DFT results

Crystal, Symmetry, Method, Result, lab value
Ni2MoO6, P1, r2SCAN+U, energy gain of the lowest magnetic state found (collinear or noncollinear) over the trial's own order 0.0 meV per magnetic atom; energy gain of noncollinear order at fixed geometry 0.0 meV per magnetic atom; stabilisation energy of non-collinear magnetic order with respect to the lowest-energy collinear order 0.0 meV per magnetic atom; E(lowest coplanar or collinear) − E(noncoplanar) 0.0 meV per magnetic atom; stabilisation of the most favourable collinear or non-collinear magnetic structure with respect to FM 16 meV per magnetic atom; magnetization allowing for noncollinear spins 0.23 T, -
Gd2S3-type yttrium oxide, "Pnma, #62", r²SCAN, compression modulus 156 GPa, "Y2O3 (C-type cubic bixbyite, Ia-3): bulk modulus = 147 GPa (powder, high-pressure XRD)"
bismuth vanadium oxide (Bi5V2O12), "C2, #5", r2SCAN+U, formation energy from the elements -1.72 eV per atom, -
Be2(BO3)(NO3), "C2, #5", r2SCAN+rVV10, formation energy from the elements -1.96 eV per atom, -